DFT results

r²SCAN gives Pd2Ni (space group Pnma) (ferromagnetic configuration) (remark: doubtful) a magnetic moment of 0.50 μB per atom.
In experiments on C20H10N2 (P-1) at ambient pressure, the volume is 10.24 Å³/atom (100 K, diffraction). HSE06+D3 predicts that C20H10N2 (space group P-1) (at 4 GPa) (remark: doubtful: the cell isn't fully relaxed) has a volume of 8.6 Å³ per atom.
PET-OMAD-S (machine-learned potential) gives Sc5GaAs6 (space group P4/mmm) a formation energy of -1.15 eV per atom.
SevenNet-0 (machine-learned potential) predicts that Cs4SrCaMg2Bi4 (space group Ama2) (remark: doubtful: it relaxed to a cell whose proportions differ from the given one's by over 8%) has a transverse speed of sound in a polycrystal of 1.276 km/s and an elastic Debye temperature of 119.8 K.